Calculated properties

Y3ScO6 (R-3) by HSE06 hybrid DFT => volume 14 Å³/atom
Al5Ga2Cu (Cmcm, orthorhombic) by r2SCAN meta-GGA => volume 16 Å³/atom
U2MnN3 (Immm, orthorhombic) by r2SCAN meta-GGA => volume 13 Å³/atom
ordered Mg0.5Zn0.5As2 (P2221, orthorhombic) by r2SCAN meta-GGA => volume 23 Å³/atom
Y3TaO7 (C2221) by r2SCAN meta-GGA => volume 13 Å³/atom [experiment: volume 13.17 Å³/atom (diffraction)]
Mo3NaB8 (C2/m, monoclinic) by r2SCAN meta-GGA => volume 9 Å³/atom
CoLi5N3 (Imm2, orthorhombic) by r2SCAN meta-GGA => volume 9 Å³/atom
Al7In8Cu16SbS32 (P-4, tetragonal) by r²SCANh => volume 20 Å³/atom
Au2Ba2Si (Cmcm, orthorhombic) by r2SCAN meta-GGA => volume 30 Å³/atom
C14 Al2Zr by OFR2 => volume 17 Å³/atom
Hf12O23 (Cm, monoclinic) by r2SCAN meta-GGA => volume 14 Å³/atom
Ca2ErTaO6 (R3) by r2SCAN meta-GGA => volume 13 Å³/atom
ordered CuSe0.5S0.5 (Pna21, orthorhombic) by r2SCAN meta-GGA => volume 19 Å³/atom
Hf6Sc8N9 (R-3m, rhombohedral) by r2SCAN meta-GGA => volume 14 Å³/atom
NbZrSe (P4/nmm, tetragonal) by r²SCAN+rVV10 => volume 20 Å³/atom
Ag4Hg4V3O16As (P2, monoclinic) by r2SCAN meta-GGA => volume 14 Å³/atom
ordered BaMg0.5Zn0.5Pt (P-4m2, tetragonal) by r2SCAN meta-GGA => volume 26 Å³/atom
YAg (Pm-3m) by r2SCAN meta-GGA => volume 24 Å³/atom [experiment: volume 23.52 Å³/atom (diffraction)]
CdRb2O2 (I4/mmm, tetragonal) by r2SCAN meta-GGA => volume 24 Å³/atom
Pd7Fe2 (Fmmm, orthorhombic) by r2SCAN meta-GGA => volume 14 Å³/atom
In4AlN5 (Cm) by r2SCAN meta-GGA => volume 14 Å³/atom
AlBe2LiTe4 (Pc, monoclinic) by r2SCAN meta-GGA => volume 26 Å³/atom
Ir3NiSi4 (Pm, monoclinic) by r2SCAN meta-GGA => volume 14 Å³/atom
NiAs-type MoN (P63/mmc, hexagonal) by r2SCAN meta-GGA => volume 10 Å³/atom [experiment: MoN (P63mc): volume 10.01 Å³/atom (diffraction)]